First-principles data

Within CAM-B3LYP, TiMg6O8 in No. 225 is found to have a lowest Γ-point phonon frequency excluding acoustic modes (imaginary reported as negative) of 190.1 1/cm.
γ-ZrH in P42/mmc (+1.6% biaxial strain in the (001) plane, other dimensions held) was studied in LDA, where its lowest Γ-point phonon frequency excluding acoustic modes (imaginary reported as negative) equals 140.2 1/cm.
Within PET-OMat-S (machine-learned potential), Sn2CuSb3 in No. 9 is found to have a lowest Γ-point phonon frequency excluding acoustic modes (imaginary reported as negative) of 30.65 1/cm.
Within LDA, AgAuHf in No. 107 is found to have a lowest Γ-point phonon frequency excluding acoustic modes (imaginary reported as negative) of 113.0 1/cm.
Ru6BSi2 in No. 189 was studied in PET-OMat-S (machine-learned potential), where its lowest Γ-point phonon frequency excluding acoustic modes (imaginary reported as negative) equals 69.44 1/cm.
Within MACE-MPA-0 (machine-learned potential), Hf4Cd3MgN8 in No. 5 is found to have a lowest Γ-point phonon frequency excluding acoustic modes (imaginary reported as negative) of 67.61 1/cm.
Sr3SnGe5P6 in Cm was studied in PET-OMat-S (machine-learned potential), where its lowest Γ-point phonon frequency excluding acoustic modes (imaginary reported as negative) equals 65.47 1/cm.
Al5GaSb5As in P1 was studied in PET-OMAD-S+D3(BJ) (machine-learned potential), where its lowest Γ-point phonon frequency excluding acoustic modes (imaginary reported as negative) equals 56.08 1/cm.
TaCl3Br in No. 12 was studied in LDA, where its lowest Γ-point phonon frequency excluding acoustic modes (imaginary reported as negative) equals 51.29 1/cm.
AgSc2CSn in No. 123 was studied in GGA-PBEsol, where its lowest Γ-point phonon frequency excluding acoustic modes (imaginary reported as negative) equals 53.42 1/cm.
Within HISS, NiLuP2 in No. 129 is found to have a lowest Γ-point phonon frequency excluding acoustic modes (imaginary reported as negative) of -161.2 1/cm.
C15 Pt2Pu was studied in MACE-MPA-0 (machine-learned potential), where its lowest Γ-point phonon frequency excluding acoustic modes (imaginary reported as negative) equals 49.79 1/cm.
Within rVV10, C24H15F6O8PSe8 in No. 2 is found to have a lowest Γ-point phonon frequency excluding acoustic modes (imaginary reported as negative) of -973.9 1/cm.
Within r2SCAN+D3(BJ), C4H5BrN2O in No. 2 (at a pressure of 1 GPa) is found to have a lowest Γ-point phonon frequency excluding acoustic modes (imaginary reported as negative) of 39.42 1/cm.
Within PET-MAD-S 1.6 (machine-learned potential), GaSiSbN4 in R3 is found to have a lowest Γ-point phonon frequency excluding acoustic modes (imaginary reported as negative) of -69.77 1/cm.
Sb2B3N5 in No. 119 was studied in MACE-MPA-0 (machine-learned potential), where its lowest Γ-point phonon frequency excluding acoustic modes (imaginary reported as negative) equals -70.44 1/cm.
Within PET-OMat-S (machine-learned potential), CuNi4Pt5 in No. 123 is found to have a lowest Γ-point phonon frequency excluding acoustic modes (imaginary reported as negative) of 41.99 1/cm.
antiperovskite Ba3SnO in Pm-3m (-1.5% uniaxial strain along [001]) was studied in r²SCAN, where its lowest Γ-point phonon frequency excluding acoustic modes (imaginary reported as negative) equals 42.05 1/cm.
Within PET-OMAD-S (machine-learned potential), ordered CaAl1.5Ga2.5 in No. 6 is found to have a lowest Γ-point phonon frequency excluding acoustic modes (imaginary reported as negative) of 29.23 1/cm.
Cd2CaO3 in No. 65 was studied in MACE-MPA-0 (machine-learned potential), where its lowest Γ-point phonon frequency excluding acoustic modes (imaginary reported as negative) equals -181.8 1/cm.
Within GGA-PBEsol, BaGe4O9 in P321 (+1.6% biaxial strain in the (11-20) plane) is found to have a lowest Γ-point phonon frequency excluding acoustic modes (imaginary reported as negative) of 46.32 1/cm, an average ε_∞ of 3.539 and a mean long-wavelength refractive index of 1.881. As measured, unstrained BaGe4O9 (P321) has a refractive index of 1.783 (at 589 nm, along c, polarizing microscope).
Within EAM (force field), CoAg6 in No. 148 is found to have a lowest Γ-point phonon frequency excluding acoustic modes (imaginary reported as negative) of 92.89 1/cm.
Within MACE-MPA-0 (machine-learned potential), Cu2FeSc8 in No. 12 is found to have a lowest Γ-point phonon frequency excluding acoustic modes (imaginary reported as negative) of 58.66 1/cm.
Within PET-MAD-S 1.6 (machine-learned potential), ordered In0.6Ga0.4Sb in No. 12 is found to have a lowest Γ-point phonon frequency excluding acoustic modes (imaginary reported as negative) of 47.63 1/cm.